Cu₄TiGeSe₆ (space group #8)
functional: r²SCAN
density: 5.435 g/cm3
mean nearest-neighbor separation: 2.390 angstrom
length of lattice vector a: 6.852 angstrom
b-axis lattice constant: 11.66 angstrom
lattice parameter c: 6.832 angstrom
cell angle beta (conventional cell): 108.3 deg

ε-FeSi-type nickel monosilicide
functional: BLYP
N(E) within ~0.4 eV of E_F: 0.422 states/eV per atom

GaAl3P2As2 (space group P-4m2), neutral Al-on-As antisite, 32-atom cell
functional: TASK
remark: doubtful: the moment doesn't fit the electron count, so bands are partly filled on this k-mesh
net spin magnetic moment per cell: 0.667 Bohr magnetons
max. atomic spin moment m_s: 0.077 Bohr magnetons

ordered ZrIn₀.₅Al₀.₅ (space group #123), neutral Al antisite on the In site (AlIn), 32-atom cell, from the pure elements
functional: vdW-DF
remark: doubtful: it includes the strain energy of another functional's geometry
formation energy: -0.4 eV

V7Ru (space group Im-3m)
functional: PBEsol
N(E) within ~0.4 eV of E_F: 1.280 states/eV per atom

WMo8Pt3 (space group P2/m)
functional: SG4
N(E) within ~0.4 eV of E_F: 0.852 states/eV per atom

Ti4Cr2C3N3 (space group P3m1), neutral Ti-on-Cr antisite (next to 3 C and 3 N), 48-atom cell, from the pure elements
functional: HSE06
remark: doubtful: it includes the strain energy of another functional's geometry
formation energy: -2.3 eV

MgTi₂Pd₄Zn (space group #166), neutral Pd vacancy (VPd) (14-fold site), 32-atom cell
functional: HISS
N(E) within ~0.4 eV of E_F: 0.542 states/eV per atom

Sc2ZrAlC (space group P4/mmm)
functional: PET-OMAD-S (machine-learned potential)
elastic stiffness constant C44: 76.22 GPa
polycrystalline Poisson's ratio ν (Hill average): 0.187
aggregate compressional wave velocity V_P: 7.389 km/s
transverse sound velocity v_t of the polycrystalline aggregate: 4.585 km/s
Debye temperature from elastic wave velocities: 576.5 K

Zr₄Ti₂NbBi (space group #38)
functional: HSE06
calculated electronic band gap: 0.0 eV

ordered CdS₀.₂₅Te₀.₇₅ (space group #25), Sb substituting for Cd (SbCd) (next to 4 Te), 1 in 16
functional: rev-vdW-DF2
remark: doubtful: it includes the strain energy of another functional's geometry
substitution energy E_sub: 2.1 eV

CaYCu₂Ga₄ (space group #38), (010) surface, 10.6 Å film
functional: r²SCAN
N(E) within ~0.2 eV of E_F: 0.382 states/eV per atom

SnSbTe₃ (space group #11)
functional: r²SCAN+SOC
remark: doubtful: it includes the strain energy of another functional's geometry
formation energy from the elements: -0.2 eV per atom

Au2BrI (space group P42cm)
functional: HSE06+D3(BJ)
electron effective mass: 0.46 m₀

ScPd₅In₂ (space group #139), neutral In vacancy (VIn), 32-atom cell
functional: HSE06
N(E) within ~0.4 eV of E_F: 0.304 states/eV per atom

hexagonal perovskite Ba₃LaRu₂O₉
functional: HSE06
calculated largest gap near E_F: 1.390 eV
calculated energy gap between occupied and unoccupied states: 1.390 eV
max. atomic spin moment m_s: 1.607 Bohr magnetons
experiment: ordered moment 1.3 μB (for Ru, at 1.5 K, by neutron powder diffraction, on a polycrystal)